{"formula": "RbSrCl3", "sg": "#127", "xc": "PBE", "atomic volume [Å3/atom]": 35.1}
{"formula": "Co3Ir", "sg": "#25", "xc": "PET-OMat-S (machine-learned potential)", "atomic volume [Å3/atom]": 11.9}
{"formula": "antifluorite Li2Te", "xc": "PET-MAD-S 1.6+D3(BJ) (machine-learned potential)", "atomic volume [Å3/atom]": 22.1, "lab value": "volume = 22.93 Å³/atom (diffraction)"}
{"formula": "ordered GaTe0.5S0.5", "sg": "#160", "xc": "r²SCAN+D3(BJ)", "atomic volume [Å3/atom]": 25.8}
{"formula": "TiS2", "sg": "P-3m1", "xc": "PBE+D3(BJ)", "atomic volume [Å3/atom]": 17.9, "lab value": "volume = 19.14 Å³/atom (diffraction)"}
{"formula": "Cs5Sr2Sb3", "sg": "I4/mmm", "xc": "PBEsol", "atomic volume [Å3/atom]": 46.5}
{"formula": "ordered ScAuSn0.5Ge0.5", "sg": "#115", "xc": "SCAN", "atomic volume [Å3/atom]": 20.9}
{"formula": "YNi5", "sg": "#191", "xc": "SevenNet-l3i5 (machine-learned potential)", "atomic volume [Å3/atom]": 13.6, "lab value": "volume = 13.65 Å³/atom (diffraction)"}
{"formula": "rhombohedral In2O3", "xc": "CHGNet 0.3.0 (machine-learned potential)", "atomic volume [Å3/atom]": 13.3, "lab value": "volume = 12.61 Å³/atom (diffraction)"}
{"formula": "In3Ga3Se4Te2", "sg": "#8", "xc": "PBE+D3(BJ)", "atomic volume [Å3/atom]": 28.6}
{"formula": "ordered Ga0.5Al0.5", "sg": "#166", "xc": "PBEsol", "atomic volume [Å3/atom]": 17.0}
{"formula": "ordered WS0.5Se1.5", "sg": "#10", "xc": "PBE+D3(BJ)", "atomic volume [Å3/atom]": 19.3}
{"formula": "Co", "sg": "#225", "xc": "MEAM (force field)", "atomic volume [Å3/atom]": 11.0, "lab value": "volume = 11.17 Å³/atom (diffraction)"}
{"formula": "NaNCO", "sg": "R3m", "xc": "SevenNet-0 (machine-learned potential)", "atomic volume [Å3/atom]": 14.7, "lab value": "volume = 13.93 Å³/atom (diffraction)"}
{"formula": "ordered Sc0.625Al0.25In0.125N", "sg": "#35", "xc": "PBEsol", "atomic volume [Å3/atom]": 10.7}
{"formula": "B3 AlAs", "xc": "PET-MAD-S 1.6+D3(BJ) (machine-learned potential)", "atomic volume [Å3/atom]": 22.6, "lab value": "volume = 22.67 Å³/atom (diffraction)"}
{"formula": "M'-YTaO4", "sg": "#13", "xc": "MACE-MPA-0 (machine-learned potential)", "atomic volume [Å3/atom]": 12.7, "lab value": "volume = 12.25 Å³/atom (diffraction)"}
{"formula": "wurtzite InP", "sg": "P63mc", "xc": "MACE-MPA-0+D3(BJ) (machine-learned potential)", "atomic volume [Å3/atom]": 25.9, "lab value": "InP (F-43m): volume = 25.03 Å³/atom (diffraction)"}
{"formula": "YCo2B2", "sg": "#69", "xc": "MACE-MPA-0 (machine-learned potential)", "atomic volume [Å3/atom]": 11.9, "lab value": "YCo2B2 (I4/mmm): volume = 11.84 Å³/atom (diffraction)"}
{"formula": "anti-CdI2-type Ag2F", "xc": "PET-MAD-S 1.6 (machine-learned potential)", "atomic volume [Å3/atom]": 14.8, "lab value": "volume = 14.56 Å³/atom (diffraction)"}
{"formula": "Ir2RhCo9", "sg": "#189", "xc": "PET-OMat-S (machine-learned potential)", "atomic volume [Å3/atom]": 12.0}
{"formula": "3R-AgGaO2", "xc": "PET-MAD-S 1.6 (machine-learned potential)", "atomic volume [Å3/atom]": 12.0, "lab value": "AgGaO2 (Pna21): volume = 13.59 Å³/atom (293 K, diffraction)"}
{"formula": "ordered Ba0.5Sr0.5TiO3", "sg": "#44", "xc": "PBE", "atomic volume [Å3/atom]": 12.9}
{"formula": "Na2PdAuPb2", "sg": "F222", "xc": "r²SCAN", "atomic volume [Å3/atom]": 23.2}